Calculated properties

## HfTaN₃ in Pnma
r2SCAN meta-GGA results
energy above hull: 68 meV/atom
cohesive energy: 7.22 eV/atom
density: 12.62 g/cm³
formation energy with spin-orbit coupling: -1.480 eV/atom

## LaPdGeSi₂ in I4mm
r2SCAN meta-GGA results
unscreened plasma energy of free electrons: 4.66 eV
least unscreened plasma energy over polarisations: 2.61 eV
lowest plasmon: 15.17 eV
sunlight absorbed by an opaque piece: 41 %
daylight through a 10 nm film: 19 %
width of hyperbolic range: 0.00 eV

## MgWO4 in Pbcn
r2SCAN meta-GGA results
distance to the next valence band: 0.06 eV

## ScZrZn₄ in F-43m
r2SCAN meta-GGA results
plasma frequency: 3.99 eV
rms Fermi velocity: 4.26 ×10⁵ m/s
resistivity times mean free path: 14.7 ×10⁻¹⁶ Ω m²
spin polarisation of current: -20 %

## Ba2Pt4AgSb3 in P-4m2
r2SCAN meta-GGA results
states at the Fermi level per eV per atom of its element (Ba 5d): 0.39
states at the Fermi level per eV per atom of its element (Pt 5d): 0.33
states at the Fermi level per eV per atom of its element (Ag 4d): 0.052
states at the Fermi level per eV per atom of its element (Sb 5s): 0.034
states at the Fermi level per eV per atom of its element (Sb 5p): 0.45

## Pd2Ag8Au in C2/m
r2SCAN meta-GGA results
mean interband ε2 from 800 to 2500 nm: 14

## B2 AuZn in Pm-3m
r2SCAN meta-GGA results
elastic constant (C11): 144 GPa
elastic constant (C12): 133 GPa
elastic constant (C44): 52.6 GPa
lab value: C11 141.8 GPa (single crystal, ultrasonic pulse echo), C12 133.9 GPa (single crystal, experiment), C44 66.6 GPa (single crystal, 0 K, resonant ultrasound spectroscopy)

## C₁₄H₁₈F₆N₂O₂ in P-1
r2SCAN+rVV10 results
electron mass (at 8° from [01−1]): 4.0 m_e
electron mass (at 21° from [111]): 18 m_e
electron mass (at 4° from a): 46 m_e

## Zr₂VCo₃ in P6₃/mmc
r2SCAN meta-GGA results
density: 8.00 g/cm³

## Ca₂PdPt₃Sb₄ in P-4m2
r2SCAN meta-GGA results
resistivity times mean free path along worst axis: 25.7 ×10⁻¹⁶ Ω m²

## Cr₂MnSi in Immm
r2SCAN meta-GGA results
electrons per atom (filled shells, Cr 3d): 5.2
band centre from the Fermi level (filled shells, Cr 3d): -2.65 eV
electrons per atom (filled shells, Mn 3d): 6.1
band centre from the Fermi level (filled shells, Mn 3d): -2.09 eV
electrons per atom (filled shells, Si 3p): 2.9
band centre from the Fermi level (filled shells, Si 3p): -4.69 eV

## Ir₃Cu₂ in R-3m
r2SCAN meta-GGA results
shear modulus: 130 GPa
Young's modulus: 337 GPa
Poisson ratio: 0.30
density: 17.5 g/cm³
hydrostatic bulk modulus: 276 GPa
universal anisotropy index: 0.79